According to DFT-PBE, monoclinic Pd2GeSi (P2_1, no. 4) has an average volume per atom of 15.7 Å³ per atom.
Experiment gives unstrained KY2CuS4 (Cmcm) a volume of 22.50 Å³/atom (diffraction). According to PET-OMAD-S+D3(BJ) (machine-learned potential), KY2CuS4 (Cmcm) (-1% biaxial strain in the (001) plane) has an average volume per atom of 20.7 Å³ per atom.
At the MS2 level, cubic PtCu (Pm-3m, no. 221) shows an average volume per atom of 13.1 Å³ per atom.
According to DFT-PBEsol, orthorhombic Mg3ZnO4 (Cmmm, no. 65) has an average volume per atom of 9.4 Å³ per atom.